Within DFT-PBEsol, TaTiW2 [Fm-3m] is found to have a V/N of 16.1 Å³/atom.

SnGe [P63mc] (-0.5% uniaxial strain along [0001]) was studied in DFT-PBEsol, where its V/N equals 28.5 Å³/atom.

LiScCu4 [F-43m] was studied in DFT-r2SCAN, where its V/N equals 13.8 Å³/atom.

Within r²SCAN+D3(BJ)-ATM, Rh3Cu6InSn2 [C2/m] is found to have a V/N of 14.1 Å³/atom.

Measurements on unstrained Ga2O3 (C2/m) find a volume of 10.44 Å³/atom (273 K, diffraction). Rh2O3(II)-type Ga2O3 (+0.5% isotropic strain within the (010) plane) was studied in DFT-HSE06, where its V/N equals 9.4 Å³/atom.

Cu2ZnIn2S5 [Cm] was studied in DFT-PBEsol, where its V/N equals 20.5 Å³/atom.

Sr2PtH4 [I4/mmm] was studied in DFT-PBEsol, where its V/N equals 14.1 Å³/atom.

NbVN2 [Pmm2] (superlattice, 2/2 stacking) was studied in HSEsol, where its V/N equals 9.4 Å³/atom.

Within MS0, Sc2SiTe [R3m] is found to have a V/N of 23.6 Å³/atom.

BaCu2TiS3Se [P1] was studied in DFT-r2SCAN, where its V/N equals 23.5 Å³/atom.

Ca2AuAs [Fm-3m] was studied in vdW-DF, where its V/N equals 25.2 Å³/atom.

Within r²SCAN+SOC, Nb2AuC [R-3m] is found to have a V/N of 15.0 Å³/atom.

ordered Ti0.25Hf0.25Zr0.5 [P4/mmm] was studied in PET-OMat-S (machine-learned potential), where its V/N equals 21.5 Å³/atom.

Sc2InAl3N6 [Pm] was studied in r²SCAN+D3(BJ)-ATM, where its V/N equals 10.0 Å³/atom.

GaB4P4Sb [I-4] was studied in DFT (LDA), where its V/N equals 13.8 Å³/atom.

Within PET-OMat-S (machine-learned potential), Mo6As5P [P-62m] is found to have a V/N of 16.0 Å³/atom.

In experiments on unstrained Y2In (P63/mmc), the volume is 28.26 Å³/atom (diffraction). Y2In [P6_3/mmc] (-1.2% uniaxial deformation along [1-100]) was studied in DFT-PBEsol, where its V/N equals 27.2 Å³/atom.

NaMgBi [R-3m] was studied in DFT-PBEsol, where its V/N equals 29.8 Å³/atom.

LaIrP [P6_3/mmc] was studied in SevenNet-0 (machine-learned potential), where its V/N equals 20.9 Å³/atom.

When GeS2 (I-42d) is measured, the volume is 22.88 Å³/atom (diffraction). Within DFT-PBEsol, GeS2 [I-42d] is found to have a V/N of 23.4 Å³/atom.

CaPtNiSi2 [I-4m2] was studied in DFT-HSE06, where its V/N equals 16.2 Å³/atom.

Hg2Zn2STe3 [Pm] was studied in Stillinger-Weber (force field), where its V/N equals 28.3 Å³/atom.

Bi4As2Se3O [Cm] was studied in DFT-PBEsol, where its V/N equals 25.8 Å³/atom.

PtCuAl [P-3m1] was studied in DFT-r2SCAN, where its V/N equals 13.6 Å³/atom.

Cs2ScInBr6 [R-3] was studied in optPBE-vdW, where its V/N equals 38.8 Å³/atom.

Within MS0, BeCdSSe [Pmc2_1] is found to have a V/N of 20.8 Å³/atom.

ZnGa2S2Te2 [P1] was studied in DFT (LDA), where its V/N equals 24.3 Å³/atom.

Within DFT-r2SCAN, Sc2TiIr3 [P2/m] is found to have a V/N of 16.0 Å³/atom.

Within AM05, Hf2GeN [P63/mmc] is found to have a V/N of 14.8 Å³/atom.

Within optB86b-vdW, Re2GaC [R3m] is found to have a V/N of 12.5 Å³/atom.

MgCu2GeTe4 [I-42m] was studied in PBEsol+D3(BJ), where its V/N equals 26.9 Å³/atom.

ordered InP0.8Sb0.2 [I-4m2] (-2% isotropic strain within the (001) plane) was studied in GFN1-xTB (tight binding), where its V/N equals 27.5 Å³/atom.